With HSE06@PBE, we obtain for ordered Si₀.₂₅Ge₀.₇₅O₂ [C2, No. 5] a calculated energy gap of 5.5 eV.
Calculations on HfZrTi2O8 [C222] with B3LYP yield a calculated energy gap of 4.0 eV.
Calculations on MgCd2CuO4 [Amm2] with GGA-PBE yield a calculated energy gap of 0.0 eV.
Calculations on Na₂NbO₆Ta [Pmm2, No. 25] with GGA-PBEsol yield a calculated energy gap of 1.9 eV.
Calculations on lanthanum oxide chloride (LaOCl) [P4/nmm, No. 129] with HSE06@PBE yield a calculated energy gap of 6.2 eV.
Calculations on MoSTe [Cm, No. 8] with LDA yield a calculated energy gap of 0.6 eV.
Calculations on manganese thiophosphate (MnPS₃) [C2/m, No. 12] (-0.8% biaxial strain in the (001) plane) with LDA yield a calculated energy gap of 0.8 eV. As measured, unstrained MnPS3 (monoclinic, C2/m) has a band gap of 3.0 eV.
With HSE06, we obtain for AgBr₄Sb [P3m1, No. 156] a calculated energy gap of 1.9 eV.
With rev-vdW-DF2, we obtain for Cu₂Ge₂Se₃Te [Pm, No. 6] a calculated energy gap of 0.0 eV.
Calculations on CNNbTa [R3m, No. 160] (+2% biaxial strain in the (10-10) plane, other dimensions held) with GGA-PBEsol yield a calculated energy gap of 0.0 eV.
With GGA-PBE, we obtain for BaCaO₆Ta₂ [P4/mmm, No. 123] (at 3 GPa) a calculated energy gap of 0.0 eV.
With GGA-PBEsol, we obtain for raspite-type lead(II) tungstate a calculated energy gap of 2.5 eV. In the lab, it shows an optical gap of 3.75 eV (6 K, exciton band from reflectance with Kramers-Kronig analysis).